DFT results

Q: What does r²SCAN give for SnGe2Se3 (P-3m1) (+3% (0001) biaxial strain)?
A: The volume per atom is 25 Å^3/atom.

Q: What does GGA-PBEsol give for rock-salt LiCl (Fm-3m) (+2% biaxial strain in the (001) plane)?
A: The volume per atom is 17 Å^3/atom.
Measurements on unstrained LiCl (Fm-3m) find a volume of 17.00 Å³/atom (diffraction).

Task: estimate the r²SCAN result for LiPt2Sn (P63/mmc).
Answer: volume per atom 18 Å^3/atom

Q: What does PET-OMat-S (machine-learned potential) give for PbGeSTe (R3m)?
A: The volume per atom is 28 Å^3/atom.

Task: estimate the r²SCAN+D3(BJ) result for CdK2H2Br2 (P4/mmm).
Answer: volume per atom 25 Å^3/atom

Q: What does PBE+D3(BJ) give for AgLiS (Cmcm)?
A: The volume per atom is 18 Å^3/atom.

Task: estimate the SevenNet-l3i5 (machine-learned potential) result for GaInSe3 (R-3c).
Answer: volume per atom 25 Å^3/atom

Task: estimate the PET-OMat-S+D3(BJ) (machine-learned potential) result for ordered Sb2S0.5Te2.5 (Pm).
Answer: volume per atom 31 Å^3/atom

Q: What does EAM (force field) give for AlFe2Mo (I4/mmm) (+2.25% (001) biaxial strain)?
A: The volume per atom is 14 Å^3/atom.

Q: What does GGA-PBE give for TiS (F-43m)?
A: The volume per atom is 20 Å^3/atom.
In the lab, TiS (R-3m) shows a volume of 14.86 Å³/atom (diffraction).

Q: What does MACE-MPA-0+D3(BJ) (machine-learned potential) give for ordered Mg0.5Zn0.5O (Pm) (-2.25% (001) biaxial strain)?
A: The volume per atom is 12 Å^3/atom.

Q: What does GFN1-xTB (tight binding) give for ordered AlP0.75As0.25 (Cm)?
A: The volume per atom is 21 Å^3/atom.

Task: estimate the PW91 result for Al6Cu4CoRu (P2/m) (P = 4.5 GPa).
Answer: volume per atom 14 Å^3/atom

Q: What does GGA-PBE give for Ga2Al3N2As3 (Cm)?
A: The volume per atom is 18 Å^3/atom.

Q: What does r²SCAN give for ScCuSiO4 (I2_12_12_1) (P = 3 GPa)?
A: The volume per atom is 11 Å^3/atom.

Q: What does GGA-PBEsol give for Nb2LiCsS6 (R32)?
A: The volume per atom is 21 Å^3/atom.

Task: estimate the GFN1-xTB (tight binding) result for TaSi5C6 (P3m1).
Answer: volume per atom 12 Å^3/atom

Q: What does MACE-MPA-0 (machine-learned potential) give for TiSiC2 (P3m1)?
A: The volume per atom is 12 Å^3/atom.

Task: estimate the GGA-PBE result for ordered Sn0.125Si0.875 (R3).
Answer: volume per atom 20 Å^3/atom

Q: What does WC give for ScNa2Te2F (Cmmm)?
A: The volume per atom is 25 Å^3/atom.

Task: estimate the r²SCAN result for Ba2SrSi6N2O12 (P3) (at 3 GPa).
Answer: volume per atom 13 Å^3/atom

Task: estimate the r²SCAN+SOC result for BeCdHgSe3 (P3m1).
Answer: volume per atom 25 Å^3/atom

Q: What does GGA-PBE give for rock-salt niobium monocarbide?
A: The volume per atom is 11 Å^3/atom.
In experiments on it, the volume is 11.16 Å³/atom (diffraction).

Task: estimate the MACE-MPA-0 (machine-learned potential) result for ScYCe2O6 (P3m1).
Answer: volume per atom 14 Å^3/atom